SrCaSc4O8 (space group F-43m), +2.25% biaxial strain in the (110) plane, other dimensions held; r2SCANh; calculated minimum direct energy gap 5.325 eV
At2 Cd1 (space group R$\bar{3}$m, No. 166), under 1.5 GPa pressure; HSE06+D3; calculated minimum direct energy gap 2.311 eV
NiAs-type magnesium telluride (space group P6$_{3}$/mmc, No. 194); r2SCAN+D3(BJ)-ATM; calculated minimum direct energy gap 2.844 eV [lab value: MgTe (F-43m): band gap 3.6 eV]
strontium hexafluorotitanate (space group R$\bar{3}$m, No. 166), -2.25% (0001) biaxial strain; PBEsol; calculated minimum direct energy gap 4.467 eV
In2 Mg1 S3 Se1 (space group P1, No. 1), +1.2% uniaxial strain parallel to [100]; HSE06; calculated minimum direct energy gap 2.749 eV
Ca1 Pb2 Sn1 Te4 (space group P2/m, No. 10); LDA; calculated minimum direct energy gap 0.580 eV
Sc5In3N8 (space group Immm); DD-r2SCANH; calculated minimum direct energy gap 2.050 eV
Ge1 Si2 (space group Imma, No. 74); TASK; calculated minimum direct energy gap 1.532 eV
Cd2MgAsClI2 (space group Pm), lattice parameters set to MgZn2AsClI2 values; DD-r2SCANH+SOC; calculated minimum direct energy gap 2.311 eV
t-zirconia; TASK; calculated minimum direct energy gap 5.356 eV [lab value: ZrO2 (tetragonal, P42/nmc): smallest direct gap 5.87 eV (film, nanostructure, 5 nm layers in Al2O3 nanolaminate, Al2O3 absorption subtracted, optical transmission and reflection)]
Ba3 Hf1 O9 Sn1 Ti1 (space group P3m1, No. 156); PBE0+SOC; calculated minimum direct energy gap 5.430 eV
Se3 Sr1 (space group P$\bar{4}$2$_{1}$m, No. 113); TASK; calculated minimum direct energy gap 1.820 eV
B2 O3 S3 Sr1 Zr1 (space group P1, No. 1); PBE0-1/3; calculated minimum direct energy gap 4.891 eV; G$_{H}$ 31.41 GPa; Hill-averaged Young's modulus 80.29 GPa; Poisson's ratio ν$_{H}$ in the Hill approximation 0.278; longitudinal acoustic velocity (polycrystalline average) 5.447 km/s; shear sound speed (polycrystalline) 3.019 km/s
Ge2 Si2 Sn1 (space group Cm, No. 8), under 1 GPa pressure; rev-vdW-DF2 (remark: doubtful: the k-points may have missed a band edge, or a crossing of bands); calculated minimum direct energy gap 0.456 eV
vacancy-ordered double perovskite rubidium hexachlorostannate; HISS; calculated minimum direct energy gap 4.542 eV [lab value: optical gap 4.42 eV (powder, diffuse reflectance)]
Ba2 Br2 Hg1 O2 (space group C2/m, No. 12), +2.4% uniaxial strain parallel to [001]; HSE06; calculated minimum direct energy gap 5.135 eV